compound, symmetry, case, method, remark, result, experiment
Ni3Pt, #47, -, LDA, -, net magnetic moment 0.53 μB/atom, Ni0.75Pt0.25 (alloy): saturation moment per atom 0.44 μB
GeY2Sb2Te7, #156, +1.5% (0001) biaxial strain, rev-vdW-DF2, -, strain normal to the (0001) plane -1.217 %, -
ordered Mg0.375Zn0.625O, #156, "P3m1-type order, 12% pairs of dissimilar atoms", PBEsol, -, volume 11.8 Å³/atom, -
lead zirconate titanate 50/50 (Pb2ZrTiO6), #160, -, B3LYP, -, computed smallest direct gap 4.330 eV, -
AgLiCl2, #123, -, MACE-MPA-0+D3(BJ) (machine-learned potential), -, formation energy -1.26 eV/atom, -
Hf2SrBaO6, #123, uniaxially strained by -0.5% along [001], SCAN, doubtful, hole mass (harmonic mean over directions) 1.253 m_e, -
FeCuSeTe, #25, -0.8% (001) biaxial strain, rev-vdW-DF2, -, computed band gap 0.00 eV, -
elemental magnesium (Mg), #229, -, MEAM (force field), -, volume 22.8 Å³/atom, Mg (P63/mmc): volume 23.79 Å³/atom (diffraction)
AlTiCe2O6, #123, -, SevenNet-l3i5 (machine-learned potential), -, lowest optical phonon at the zone centre (negative if imaginary) -130.7 cm⁻¹, -
YScO3, #194, at p = 9 GPa, PBEsol, doubtful, hole mass (harmonic mean over directions) 2.392 m_e, -
1T-TiLiSe2, -, -, PBEsol, -, density 4.974 g/cm³; mean distance to the nearest neighbour 2.595 Å; lattice constant a 3.563 Å; lattice constant c 6.461 Å; mean distance from the Se site to its 6 nearest neighbours 2.616 Å, "a = 3.644, c = 6.48 Å"
spinel magnesium scandium sulfide, -, -, PBE, doubtful: it includes the strain energy of another functional's geometry, formation energy -1.81 eV/atom, -
SnTlRbF6, #156, -, PBE, doubtful, mean electron effective mass 1.12 m_e, -
NbCu2N2Br, #187, -, LDA, -, volume 12.5 Å³/atom, -
CoSBr, #59, -, rev-vdW-DF2, -, density 4.851 g/cm³; mean distance to the nearest neighbour 2.287 Å; lattice constant a 3.389 Å; lattice constant b 4.395 Å; lattice constant c 7.854 Å; mean distance from the Co site to its 6 nearest neighbours 2.298 Å, -
ordered Mg0.5Zn0.5O, #65, -0.8% (001) biaxial strain, PBE, without LO-TO splitting, highest zone-center phonon frequency 573 cm-1, -
ordered Cd0.5Zn0.5Te, #160, -2.4% (0001) biaxial strain, WC, -, hole mass (harmonic mean over directions) 0.139 m_e, -
K2OsCl4Br2, Imm2, -, MACE-MPA-0 (machine-learned potential), -, volume 30.0 Å³/atom, -
HgCdSSe, #160, at p = 4 GPa, PBEsol, -, lattice constant a 4.148 Å; lattice constant c 20.34 Å; density 6.972 g/cm³; mean distance to the nearest neighbour 2.518 Å; shortest distance from Hg to its first shell of neighbours 2.493 Å; longest distance from Hg to its first shell of neighbours 2.588 Å, -
GeSi2, C2/m, +3.6% uniaxial strain along [100], optB86b-vdW, -, computed band gap 0.30 eV, -
hexagonal close-packed elemental rhodium, -, uniaxially strained by +2.4% along [11-20], PET-OMat-S (machine-learned potential), -, "energy relative to the unstrained cell 7.316 meV/atom; uniaxial stress, positive in tension 6.443 GPa", -
chromium disilicide (CrSi2), #139, -, MACE-MPA-0 (machine-learned potential), -, bulk modulus 208 GPa, CrSi2 (P6222): bulk modulus 172 GPa (single crystal)
VNaSiO4, #63, -, PBE+U, -, formation energy -2.74 eV/atom, -
ordered Si0.5Ge0.5, #187, -, r²SCAN, -, bulk modulus 86 GPa, -